## La2Ru2Al (space group P4/mbm)
r2SCAN meta-GGA results
mean atomic volume: 21.7 A^3/atom

## Cs2B9C2N7 (space group Amm2)
r2SCAN meta-GGA results
mean atomic volume: 15.3 A^3/atom

## YCoO3 (space group Pnma)
r²SCAN+U results
mean atomic volume: 10.2 A^3/atom

## BaAg4S3 (space group P1)
r²SCAN+rVV10 results
mean atomic volume: 22.9 A^3/atom

## RbAuS (space group Cmcm)
r²SCAN+rVV10 results
mean atomic volume: 28.8 A^3/atom
expt.: volume 29.63 Å³/atom (diffraction)

## Cu6ZnGa (space group Fm-3m)
r2SCAN meta-GGA results
mean atomic volume: 12.0 A^3/atom

## LaThPa8 (space group P4/nmm)
r2SCAN meta-GGA results
mean atomic volume: 26.7 A^3/atom

## InTeI (space group P21/c)
r²SCAN+rVV10 results
mean atomic volume: 39.0 A^3/atom
expt.: volume 38.96 Å³/atom (diffraction)

## CeTh2O6 (space group Immm)
r²SCAN+rVV10 results
mean atomic volume: 14.1 A^3/atom

## Mg(BF4)2 (space group R-3)
r2SCAN meta-GGA results
mean atomic volume: 12.4 A^3/atom

## Ti6CCl12 (space group R-3)
r²SCAN+rVV10 results
mean atomic volume: 19.8 A^3/atom

## HgI3Cl (space group P1)
r²SCAN+rVV10 results
mean atomic volume: 36.1 A^3/atom

## V5Pt (space group P-3m1)
DFT (PBE) results
mean atomic volume: 13.7 A^3/atom

## NdFeSi (space group P4/nmm), no spin
r2SCAN meta-GGA results
mean atomic volume: 19.1 A^3/atom

## ZrCd3 (space group Pm-3m)
r2SCAN meta-GGA results
mean atomic volume: 21.1 A^3/atom
expt.: ZrCd3 (P4/mmm): volume 20.99 Å³/atom (diffraction)

## CaAgSb (space group Pnma)
DFT (PBE) results
mean atomic volume: 25.3 A^3/atom
expt.: volume 24.75 Å³/atom (diffraction)